We ran DFT-r2SCAN on TiSF$_2$ [P4/mmm] (remark: doubtful) and found that its elastic stiffness constant C$_{33}$ is 309.7 GPa.

When Mn$_2$Y$_2$O$_3$S$_3$ [P$\bar{4}$m2] is calculated with DFT-PBEsol, the net magnetization is 0.73 μB/atom.

When PbMgO$_2$ [Amm2] is calculated with rev-vdW-DF2, the E$_{form}$ is -1.74 eV per atom.

We ran DFT-PBE on ZrHfMgBaO$_6$ [Pmmm] and found that its electron effective mass m* is 0.39 m0.

We ran PBEsol+D3 on a nanosheet of GaInTe$_2$ (remark: without LO-TO splitting) and found that its highest-frequency Γ mode without LO–TO splitting is 256 cm^-1.

We ran PBE+D3(BJ) on defect chalcopyrite Ga$_2$ZnS$_4$ [I$\bar{4}$] and found that its average volume per atom is 20.5 A^3/atom.

When Ti$_5$Ge$_3$ [P6$_3$/mcm] (-3% biaxial strain parallel to (11$\bar{2}$0), zero out-of-plane strain) is calculated with DFT-PBEsol, the mean nearest-neighbour distance is 2.515 Å, the shortest bond length from Ge to its first coordination sphere is 2.507 Å and the longest Ge bond length in the first coordination shell is 3.004 Å.

We ran PET-OMAD-S+D3(BJ) (machine-learned potential) on 2H-AgInO2 [P63/mmc] (-3% biaxial strain in the (0001) plane) (remark: without LO-TO splitting) and found that its highest-frequency Γ mode without LO–TO splitting is 666 cm^-1. Experiment gives unstrained AgInO2 (3-layer polytype, R-3m) a highest zone-centre phonon of 614 cm⁻¹ (powder, Raman).

When TiSiN$_2$O [Cc] (at p = 8 GPa) is calculated with PBE0, the calculated smallest direct gap is 4.986 eV.

When 2H β-GaSe (-2.25% isotropic strain within the (0001) plane) is calculated with PET-MAD-S 1.6+D3(BJ) (machine-learned potential), the lowest zone-center optical phonon frequency (negative if imaginary) is 18.10 cm^-1.

We ran DFT-PBEsol on In$_3$Ta$_2$ [P4/m] and found that its ρ$_{calc}$ is 12.02 g cm⁻³, its mean nearest-neighbour distance is 2.872 Å, its a is 6.574 Å, its unit-cell edge length c is 4.515 Å and its average distance from the In site to its 12 nearest neighbors is 3.030 Å.

We ran DFT-PBE on Zn$_5$Mg$_3$O$_8$ [Pm] and found that its calculated smallest direct gap is 1.753 eV.

We ran PET-OMat-S (machine-learned potential) on W2As3 [C2/m] (-0.8% uniaxial strain along [100]) and found that its average volume per atom is 17.7 A^3/atom.

When ZrSn2SiO8 [P3m1] is calculated with SevenNet-0 (machine-learned potential) (remark: without LO-TO splitting), the highest-frequency Γ mode without LO–TO splitting is 1069 cm^-1.

When InP [Pa$\bar{3}$] (same cell size and shape as InAs) is calculated with DFT-PBEsol, the lowest zone-center optical phonon frequency (negative if imaginary) is 52.69 cm^-1.

When a sheet of TaWTe4 (-1.5% biaxial strain in its plane) is calculated with DFT-PBEsol, the DOS near E$_F$ (about ±0.2 eV) is 0.686 states/eV per atom, the elastic strain energy is 5.915 meV/atom and the average in-plane stress (tensile positive) is -1.578 N/m.

When NaCrO2 [C2/m] (at 12 GPa) is calculated with DFT-PBEsol, the longest O bond length in the first coordination shell is 1.973 Å and the ΔV/V$_0$ is -7.485 %.

We ran DFT (LDA) on rock-salt NbC [Fm$\bar{3}$m] and found that its DOS near E$_F$ (about ±0.2 eV) is 0.353 states/eV per atom, its mean carrier speed at the Fermi energy is 8.307 10⁵ m/s, its G$_H$ is 227.1 GPa, its polycrystalline Young's modulus (Hill) is 556.3 GPa, its elastic stiffness constant C$_{11}$ is 756.9 GPa and its elastic stiffness constant C$_{12}$ is 126.8 GPa. Measurements on it find a shear modulus of 167 GPa (average shear modulus), a Young's modulus of 580 GPa, a C11 of 620 GPa (rock salt, single crystal) and a C12 of 200 GPa (rock salt, single crystal).

We ran SevenNet-0 (machine-learned potential) on CdHgZn2S4 [P3m1] (+2.4% biaxial strain in the (0001) plane) and found that its elastic strain energy is 7.936 meV/atom and its mean in-plane stress (negative in compression) is 2.204 GPa.

When double perovskite ReSr$_2$LiO$_6$ [Fm$\bar{3}$m] (uniaxially strained by +1% along [111]) is calculated with PBE0, the calculated smallest direct gap is 3.906 eV.

When VHfS$_4$ [C2/m] (spin-paired calculation) is calculated with SCAN (remark: doubtful), the DOS near E$_F$ (about ±0.4 eV) is 0.543 states/eV per atom.

We ran DFT-PBEsol on TiSnPb$_2$O$_6$ [P4/mmm] and found that its average volume per atom is 12.8 A^3/atom.

We ran DFT-r2SCAN on In$_3$AlN$_4$ [Pm$\bar{3}$m] and found that its ν$_H$ is 0.251, its longitudinal acoustic velocity (polycrystalline average) is 6.924 km s⁻¹, its S-wave velocity of the polycrystalline material is 3.992 km s⁻¹ and its Debye temperature from elastic constants is 580.4 K.

When Ge3Sn2SiN8 [Pm] (+2% uniaxial strain along [100]) is calculated with DFT-PBEsol, the longest Ge bond length in the first coordination shell is 1.873 Å and the average lateral strain is -0.582 %.